Calculated properties

Task: estimate the r2SCAN+D3(BJ) result for SbBr3 (P-1) (at 3 GPa).
Answer: V/N 29.5 Å^3/atom
When SbBr3 (P212121) at ambient pressure is measured, the volume is 34.39 Å³/atom (diffraction).

Task: estimate the PET-MAD-S 1.6 (machine-learned potential) result for InGaN2 (P2/m).
Answer: V/N 11.0 Å^3/atom

Task: estimate the r2SCAN meta-GGA result for Be3Zn2Te5 (R3m).
Answer: V/N 25.0 Å^3/atom

Q: What does PET-OMat-S (machine-learned potential) give for MgO (P42/mnm)?
A: The V/N is 12.8 Å^3/atom.
Experiment gives MgO (Fm-3m) a volume of 9.34 Å³/atom (diffraction).

Task: estimate the r2SCAN+SOC result for Ru5Cu (P-62m).
Answer: V/N 13.2 Å^3/atom

Task: estimate the GFN1-xTB (tight binding) result for α-tin (Fd-3m) (-1.2% biaxial strain in the (001) plane).
Answer: V/N 34.1 Å^3/atom
As measured, unstrained Sn (Fd-3m) has a volume of 34.19 Å³/atom (diffraction).

Task: estimate the r2SCAN meta-GGA result for HfCrC (P3m1).
Answer: V/N 13.5 Å^3/atom

Q: What does rev-vdW-DF2 give for NbAuAl2 (P4/mmm)?
A: The V/N is 16.5 Å^3/atom.

Task: estimate the MS0 result for Ca2Cu2SiGe (P-6m2).
Answer: V/N 20.6 Å^3/atom

Q: What does PET-MAD-S 1.6 (machine-learned potential) give for AgAl3As2Te2 (P-4m2)?
A: The V/N is 26.6 Å^3/atom.

Task: estimate the HSE06 hybrid DFT result for TiPtCu2 (P4/mmm) (remark: doubtful: a missing or small moment may come from starting with too little spin, or none).
Answer: V/N 13.9 Å^3/atom

Task: estimate the r2SCAN+rVV10 result for LaRhSi3 (Fmm2).
Answer: V/N 17.9 Å^3/atom

Q: What does DFT (PBEsol) give for GeSiO4 (Cmmm)?
A: The V/N is 8.6 Å^3/atom.

Task: estimate the r2SCAN meta-GGA result for Sc3C2 (R-3c).
Answer: V/N 15.2 Å^3/atom

Q: What does LAK give for Y2ZnIn (P4/mmm) (-1.2% uniaxial strain along [001])?
A: The V/N is 25.6 Å^3/atom.

Q: What does PET-OMAD-S (machine-learned potential) give for CaAgRhH6 (F-43m)?
A: The V/N is 9.1 Å^3/atom.

Task: estimate the DFT-LDA result for B3PSb2 (P3m1).
Answer: V/N 15.5 Å^3/atom

Q: What does HSE06 hybrid DFT give for TiNiSb (F-43m)?
A: The V/N is 17.0 Å^3/atom.
Experiment gives it a volume of 16.92 Å³/atom (diffraction).

Task: estimate the PET-MAD-S 1.6 (machine-learned potential) result for CaSiPAs (I212121).
Answer: V/N 22.9 Å^3/atom

Task: estimate the MACE-MPA-0 (machine-learned potential) result for MgHfSiO5 (Cc).
Answer: V/N 12.6 Å^3/atom

Task: estimate the DFT (PBEsol) result for NiIn2 (Fm-3m) (+2% biaxial strain in the (001) plane).
Answer: V/N 19.7 Å^3/atom

Q: What does PET-OMAD-S+D3(BJ) (machine-learned potential) give for Cd2Ga2S5 (P-3m1)?
A: The V/N is 20.2 Å^3/atom.

Task: estimate the HISS result for Mn8N (Fm-3m) (remark: doubtful).
Answer: V/N 17.4 Å^3/atom

Task: estimate the r2SCAN+D3(BJ)-ATM result for corundum-type Ti2O3 (R-3c).
Answer: V/N 10.2 Å^3/atom
In experiments on it, the volume is 10.53 Å³/atom (diffraction).

Q: What does OFR2 give for niobium carbide (NbC) (P-6m2)?
A: The V/N is 11.5 Å^3/atom.
Experiment gives NbC (Fm-3m) a volume of 11.16 Å³/atom (diffraction).

Q: What does DFT-LDA give for CdHgZnTe3 (Imm2)?
A: The V/N is 31.5 Å^3/atom.

Q: What does BEEF-vdW give for Ag3SbO4 (P-43n)?
A: The V/N is 16.5 Å^3/atom.

Q: What does DFT (PBEsol) give for EuAg2Si2 (I4/mmm)?
A: The V/N is 18.6 Å^3/atom.
Measurements on it find a volume of 19.37 Å³/atom (diffraction).

Task: estimate the DFT-LDA result for R-niobium pentoxide (+1% uniaxial strain along [010]).
Answer: V/N 14.0 Å^3/atom
Measurements on unstrained Nb2O5 (C2/m) find a volume of 14.64 Å³/atom (diffraction).

Task: estimate the PET-OMAD-S (machine-learned potential) result for gallium(III) selenide (Ga2Se3) (I4_1md) (+2.4% biaxial strain in the (001) plane).
Answer: V/N 28.6 Å^3/atom
In the lab, unstrained Ga2Se3 (Cc) shows a volume of 24.56 Å³/atom (diffraction).

Q: What does rigid-ion Morse (force field) give for calcium scandate (CaSc2O4) (Fd-3m)?
A: The V/N is 13.5 Å^3/atom.
Measurements on CaSc2O4 (Pnma) find a volume of 12.20 Å³/atom (diffraction).

Task: estimate the DFT (PBEsol) result for CuGeF6 (P-1).
Answer: V/N 12.0 Å^3/atom